With HSE06, we obtain for matlockite-type SrFBr [P4/nmm] a calculated E_g of 6.3 eV.
With PBE+D3, we obtain for Bi₃Sb [Pm, no. 6] (ε_[001] = +0.75%, uniaxial) a calculated E_g of 0.0 eV.
With PBE+D3(BJ), we obtain for LiHP₂O₆ [R32, no. 155] a calculated E_g of 3.2 eV.
Calculations on rock salt indium nitride with LDA yield a calculated E_g of 0.2 eV. In the lab, InN (wurtzite, P63mc) shows a band gap of 0.7 eV (298 K, approximate).
With LDA (VWN), we obtain for TaAl2 [P6222] (at 16 GPa) a calculated E_g of 0.0 eV.
Calculations on BiSbSe₂I₂ [P2₁/m, no. 11] with GW (G0W0 from PBE) yield a calculated E_g of 1.9 eV.
With HSE06@PBE, we obtain for AlGaO3 [Cm] a calculated E_g of 4.8 eV. Experiment gives AlGaO3 (alloy, R-3c) a band gap of 6.45 eV (film, XPS energy-loss onset).
With PBE+D3, we obtain for copper(I) sulfide (Cu₂S) [Pn3̄m, no. 224] a calculated E_g of 1.3 eV. Experiment gives Cu2S (P21/c) a band gap of 1.2 eV (p-type).
Calculations on a two-dimensional (2D) nanosheet of VSTe with PBE yield a calculated E_g of 0.0 eV.
Calculations on AgH4BiO4 [P2/m] with PBE0@PBE yield a calculated E_g of 3.5 eV.
With HSE06@PBE, we obtain for Cd₄Mg₃ZnTe₈ [I4̄m2, no. 119] (under an applied pressure of 0.5 GPa) a calculated E_g of 2.1 eV.
Calculations on low-cristobalite AlPO4 [C2221] with r²SCAN yield a calculated E_g of 6.3 eV. In experiments on AlPO4 (phase not stated), the optical gap is 8.1 eV.
Calculations on Ga2AlN3 [P3m1] (+2% biaxial strain in the (11-20) plane) with PBEsol yield a calculated E_g of 2.1 eV. Measurements on Ga2AlN3 (alloy, P63mc) find a band gap of 4.09 eV (film, photoluminescence peak).
With PBE, we obtain for V₂FeAu [P4/mmm, no. 123] (under an applied pressure of 16 GPa) a calculated E_g of 0.0 eV.
With GW (G0W0 from PBEsol), we obtain for RbZnF3 [Pm-3m] (on the lattice of RbCdF3) a calculated E_g of 6.2 eV.
Calculations on InGaTe₂ [I222, no. 23] ((001) biaxial strain, ε = -3%) with HSEsol yield a calculated E_g of 0.3 eV.
Calculations on Zn₃InGaO₆ [R3m, no. 160] with PBE yield a calculated E_g of 0.4 eV. Measurements on Zn3InGaO6 (amorphous) find an optical gap of 2.95 eV (298 K, nominal target composition, film Zn content differs, Tauc plot).
Calculations on ZnSc₂PbO₆ [P6̄m2, no. 187] with LDA yield a calculated E_g of 0.0 eV.
With GW (G0W0 from PBE), we obtain for zirconium titanate (ZrTiO₄) [Pmma, no. 51] ((001) biaxial strain, ε = -4.5%) a calculated E_g of 4.2 eV. Experimentally, unstrained ZrTiO4 (alloy, Pbcn) has a band gap of 3.65 eV (diffuse reflectance at room temperature).
Calculations on WTeO₆ [R3̄, no. 148] ((0001) biaxial strain, ε = +3%) with GW (G0W0 from PBE) yield a calculated E_g of 2.7 eV.
With HSE06@PBE, we obtain for Ge₂ZrO₆ [Immm, no. 71] a calculated E_g of 1.8 eV.
Calculations on Cu₂InScO₄ [P3̄m1, no. 164] with B3LYP yield a calculated E_g of 2.4 eV.
With r²SCAN, we obtain for Ga₂PN [P4̄m2, no. 115] a calculated E_g of 0.0 eV.
With PBE, we obtain for AuIn [P3m1, no. 156] ((0001) biaxial strain, ε = -2%) a calculated E_g of 0.0 eV. When unstrained AuIn (phase not stated) is measured, the band gap is 0 eV (a metal, no gap).
Calculations on TaNb₂N₃ [Immm, no. 71] (under an applied pressure of 4 GPa) with LDA (VWN) yield a calculated E_g of 0.0 eV.
Calculations on α-lithium oxide ((111) biaxial strain, ε = -1.6%) with HSE06@PBE yield a calculated E_g of 6.7 eV. Experimentally, unstrained Li2O (Fm-3m) has a band gap of 8.0 eV (single crystal).
With PW91, we obtain for WPt₃ [I4/mmm, no. 139] ((001) biaxial strain, ε = -0.75%) a calculated E_g of 0.0 eV.
With PBE0@PBE, we obtain for BeLu₂P₂S [P6̄m2, no. 187] a calculated E_g of 2.4 eV.
With HSE06, we obtain for GeBi₂Sb₂Te₇ [P3̄m1, no. 164] (remark: doubtful: the step to a band edge, which was taken from another method's bands, may not hold here) a calculated E_g of 0.5 eV.
Calculations on K₂SbNbO₆ [Pm, no. 6] (strained +3% in shear between [100] and [010]) with vdW-DF2 yield a calculated E_g of 0.5 eV.
With PBEsol, we obtain for Sn₃As₄ [I4̄3d, no. 220] (under an applied pressure of 20 GPa) a calculated E_g of 0.0 eV.
Calculations on lanthanum tantalate (LaTaO₄) [Cmmm, no. 65] with HSE06 yield a calculated E_g of 3.5 eV.